Computed values

Task: estimate the DFT-r2SCAN result for TiFeAs (space group P-62m).
Answer: crystal density 7.11 g cm⁻³, decomposition energy (negative if stable) 28 meV per atom, cohesive energy Ec 4.75 eV atom⁻¹ and electronic density of states at the Fermi level N(EF) 0.48 per eV per atom

Q: What does r2SCAN+rVV10 give for CsBiS2 (space group P6_3/mmc)?
A: The magnetization M is 0.0 μB/atom.

Q: What does DFT-r2SCAN give for CsMoF4 (space group P1)?
A: The maximum local moment m_max is 1.19 Bohr magnetons and the μ0M is 0.00 T.

Q: What does r2SCAN+rVV10 give for Pd(OH)2 (space group P-3m1)?
A: The maximum local moment m_max is 1.28 Bohr magnetons, the μ0M is 0.00 T and the magnetic energy difference ΔE = E_other − EFM (lowest-energy other order) is -41 meV per magnetic atom.

Task: estimate the DFT-HSE06 result for Li2MoO4 (space group I-42d).
Answer: computed E_gap 5.7 eV

Q: What does DFT-r2SCAN give for D022 VNi3 (space group I4/mmm)?
A: The crystal density is 8.68 g cm⁻³, the decomposition energy (negative if stable) is -48 meV per atom, the cohesive energy Ec is 4.88 eV atom⁻¹ and the electronic density of states at the Fermi level N(EF) is 0.55 per eV per atom.

Task: estimate the DFT-r2SCAN result for FeOsSi2 (space group P4/mmm).
Answer: formation energy from the elements -0.3 eV atom⁻¹

Task: estimate the DFT-PBE result for Hf3Co2Si3 (space group Cmcm).
Answer: volume per atom 15 Å^3/atom

Task: estimate the DFT-PBE result for Tb2Ti2O5S2 (space group I4/mmm).
Answer: volume per atom 15 Å^3/atom
In experiments on Tb2Ti2O5S2 (I4/mmm), the volume is 14.89 Å³/atom (diffraction).

Q: What does r2SCAN+U, with Eu²⁺ and U = 5 eV give for EuSO4 (space group P2_1/c)?
A: The lowest empty 4f level in r2SCAN+U is 13.5 eV and the position of the highest occupied 4f level (r2SCAN+U) is 2.6 eV.

Task: estimate the r2SCAN+D4 result for NbSiS2Br6 (space group P-1).
Answer: volume per atom 31 Å^3/atom

Task: estimate the DFT-HSE06 result for K2BaSnTe4 (space group I-42m).
Answer: computed smallest direct band-gap energy Eg,dir 1.64 eV